With PBE, we obtain for marcasite-type osmium diantimonide a unit-cell edge length a of 6.014 Å, a lattice constant b of 6.764 Å and a c of 3.255 Å. As measured, OsSb2 (Pnnm) has a = 5.912, b = 6.653, c = 3.196 Å (diffraction, on the paper's own axes). With r2SCAN+rVV10, we obtain for orthorhombic yttrium orthoferrite in Pnma, No. 62 (remark: the highest polar mode's) a νTO(Γ) of 551 cm^-1. With PBE0, we obtain for monazite-type strontium selenate (on the r2SCAN structure) a calculated band gap of 6.72 eV. Calculations on calcite-type iron borate in R3̄c, No. 167 with PBE+U (remark: the highest of several in any direction) yield a wavenumber of the LO mode at the zone centre of 1302 cm^-1.